Within MACE-MPA-0 (machine-learned potential), trigonal YInAl2O6 in P-3m1 is found to have a lowest optical phonon at the zone centre (negative if imaginary) of 100.0 cm⁻¹.

Within GGA-PBE, Ti4ZnPbC2 in P-6m2 (-2% uniaxial strain along [11-20]) is found to have a mean transverse strain of 0.428 %.

tetragonal Sn3SSeTe in I4mm (+1% isotropic strain within the (100) plane) was studied in GGA-PBEsol, where its lattice constant c equals 18.33 Å, its density equals 5.946 g/cm³, its mean distance to the nearest neighbour equals 2.838 Å, its shortest distance from Se to its first shell of neighbours equals 2.802 Å, its longest distance from Se to its first shell of neighbours equals 3.487 Å and its strain normal to the (100) plane equals -0.749 %.

tetragonal strontium lanthanum gallate (SrLaGaO4) in I4mm (+1% isotropic strain within the (110) plane) was studied in GGA-PBE, where its theoretical band gap equals 3.36 eV.

trigonal Zn6SSe2Te3 in P3m1 was studied in PET-OMat-S (machine-learned potential), where its elastic constant C44 equals 20.58 GPa, its Poisson's ratio (Hill average) equals 0.292, its longitudinal speed of sound in a polycrystal equals 3.954 km/s, its transverse speed of sound in a polycrystal equals 2.142 km/s and its elastic Debye temperature equals 240.3 K.

Within r²SCAN, trigonal ScGaAl2N4 in P3m1 is found to have a volume of 11.6 Å³/atom.

InAlBN3 in Cm was studied in PET-OMAD-S+D3(BJ) (machine-learned potential), where its lowest optical phonon at the zone centre (negative if imaginary) equals 167.8 cm⁻¹.

hexagonal vanadium monoselenide (VSe) in P6_3/mmc was studied in GGA-PBE (remark: not the ground state), where its density equals 6.067 g/cm³, its mean distance to the nearest neighbour equals 2.612 Å, its lattice constant a equals 3.757 Å, its lattice constant c equals 5.817 Å and its mean distance from the Se site to its 6 nearest neighbours equals 2.612 Å. When it is measured, a = 3.66, c = 5.988 Å (powder).

Within MACE-MPA-0+D3(BJ) (machine-learned potential), trigonal Al4Te2SeS in P3m1 (cell parameters taken from Ga4Te2SeS) is found to have a bulk modulus of 31 GPa.

Within PBE+U, AgCr11O17 in R3m is found to have a lattice constant a of 5.969 Å and a lattice constant c of 35.85 Å.

monoclinic Y2Sc2AlN5 in Cm (uniaxially strained by -1.2% along [100]) was studied in GGA-PBEsol, where its electron effective mass equals 0.26 m_e.

IrCo3Si4 in R3 was studied in GGA-PBEsol, where its lattice constant a equals 6.342 Å, its lattice constant c equals 7.795 Å, its density equals 8.833 g/cm³ and its mean distance to the nearest neighbour equals 2.326 Å.